DFT results

formula  symmetry  case  theory  remark  result  measured
cubic PtZn4 intermetallic  #229  (211) surface plane  DFT-r2SCAN  -  surface energy γ 1.16 J m⁻²  -
orthorhombic neodymium platinum selenide NdPtSe3  #63  -  DFT-r2SCAN  4f moments left out  magnetic moment per atom 0.00 μ_B/atom  -
Li3CuS8  Pc  -  r²SCAN, for the best-conducting or the mean polarisation  above a zero of ε1 at 1.36 eV that is too damped to count  lowest plasmon energy for the electric field along the most conductive direction or averaged over directions 19.93 eV  -
cubic erbium cobalt antimonide ErCoSb  #216  -  DFT-PBEsol  -  modulus of elasticity in shear 55 GPa; E 142 GPa  -
orthorhombic yttrium oxysulfide  #71  -  DFT-r2SCAN  -  magnetic moment per atom 0.00 μ_B/atom  -
W3Al  Fm-3m  (210) surface  DFT-r2SCAN  -  surface energy γ 2.85 J m⁻²  -
tetragonal copper silver zinc silicide Cu2Ag6Zn3Si2  #123  -  DFT-r2SCAN  -  magnetic moment per atom 0.00 μ_B/atom  -
wolframite-type iron vanadate  -  -  r²SCAN+U  -  average volume per atom 9.9 A^3/atom  FeVO4 (Cmcm): volume 11.86 Å³/atom (diffraction)
orthorhombic tantalum niobium nitride Ta2NbN5  #63  gap: G0W0, wavelength: 248, period: 100, width: 30, height: 150  r²SCAN with the gap of G0W0@r²SCAN, with independent particles  -  optical constant n of the film at a wavelength of 248 nm 2.77; Im(ñ) of the film at 248 nm 1.90  -
monoclinic ScTiO2(BO3)  #9  temperature: 300, grain: 20  DFT-r2SCAN  -  lattice thermal conductivity κL in the c direction at room temperature from the phonon BTE with the r2SCAN functional 5.81 W/(m·K)  -
trigonal IrCuAl3 intermetallic  #156  -  DFT-r2SCAN  -  E_f -0.66 eV atom⁻¹  -
tetragonal ordered Mg0.8Zn0.2O  #87  -  DFT-r2SCAN  -  mass density 4.30 g/cm3; E_compound − E_competing phases 17 meV/atom; cohesive energy 4.94 eV atom⁻¹  -
Ti4V2O11  P-1  -  r²SCAN+U  -  magnetic moment per atom 0.00 μ_B/atom  -
tetragonal MnIr8 intermetallic  #139  -  DFT-r2SCAN  -  average volume per atom 14.1 A^3/atom  -
monoclinic CaMg(O2)2  #14  -  DFT-HSE06  -  calculated energy band gap 5.76 eV  -
triclinic indium vanadium oxide InV2O6  #2  -  Boltzmann equation in the hybrid HSE06  -  mean fractional phonon linewidth ⟨Γ/ω⟩ at room temperature from HSE06 3.3 %  -